{"compound": "orthorhombic InSbPAs", "space_group": "Pmm2", "system": "-0.75% equibiaxial strain in (010)", "method": "DFT (PBEsol)", "DOS near EF (about ±0.2 eV) [states/eV per atom]": 0.295, "ΔE vs. the undeformed cell [meV atom⁻¹]": 0.965, "mean in-plane normal stress in the tension-positive convention [GPa]": -0.835}
{"compound": "orthorhombic PbZrO3", "space_group": "Amm2", "method": "SCAN", "computed minimum direct band gap [eV]": 3.181}
{"compound": "trigonal PbGe2SiO8", "space_group": "P3m1", "method": "DFT (PBEsol)", "unit cell dimension a [Å]": 5.708, "cell length c [Å]": 9.544, "ρ [g/cm^3]": 3.135, "nearest-neighbor distance averaged over all atoms [Å]": 1.700}
{"compound": "trigonal AuBiSn2", "space_group": "P-3m1", "method": "DFT (PBEsol)", "ρ [g/cm^3]": 9.892, "nearest-neighbor distance averaged over all atoms [Å]": 2.929, "unit cell dimension a [Å]": 4.404, "cell length c [Å]": 6.430, "average distance from the Bi site to its 8 nearest neighbors [Å]": 3.213}
{"compound": "rhombohedral Ga7P6As", "space_group": "R3m", "method": "DFT (PBEsol)", "remark": "doubtful", "average electron effective mass [m_e]": 0.30}
{"compound": "tetragonal Ba2TiSnO6", "space_group": "P4/mmm", "system": "uniaxial [001] strain of +2.4%", "method": "HSEsol", "computed band gap [eV]": 2.95}
{"compound": "trigonal InY2AlN4", "space_group": "P3m1", "method": "DFT (PBEsol)", "remark": "doubtful", "directionally averaged hole effective mass (harmonic mean) [m_e]": 0.439}
{"compound": "rhombohedral PbSi3C4", "space_group": "R3m", "method": "SevenNet-0 (machine-learned potential)", "formation energy per atom [eV/atom]": 0.88}
{"compound": "HfTi4Se10", "space_group": "P-3m1", "system": "-0.8% biaxial strain in the (0001) plane", "method": "PBE+D3(BJ)", "cell volume per atom [Å3/atom]": 20.9}
{"compound": "CdZnSSe", "space_group": "Pmm2", "system": "at 0.5 GPa", "method": "DFT (PBE)", "computed band gap [eV]": 1.04, "expt.": "Cd0.5Zn0.5S0.5Se0.5 (wurtzite, P63mc): band gap 2.45 eV (film, 300 K, optical transmission)"}
{"compound": "orthorhombic MgZnO2", "space_group": "Ima2", "system": "ε = +2.25% along [010], all other strain components zero", "method": "DFT (PBEsol)", "nearest-neighbor distance averaged over all atoms [Å]": 1.984, "shortest O–neighbor distance in the first coordination shell [Å]": 1.975, "maximum first-shell bond length around oxygen [Å]": 2.007}
{"compound": "HfZr3O8", "space_group": "Pmmm", "method": "r2SCAN meta-GGA", "average electron effective mass [m_e]": 0.90}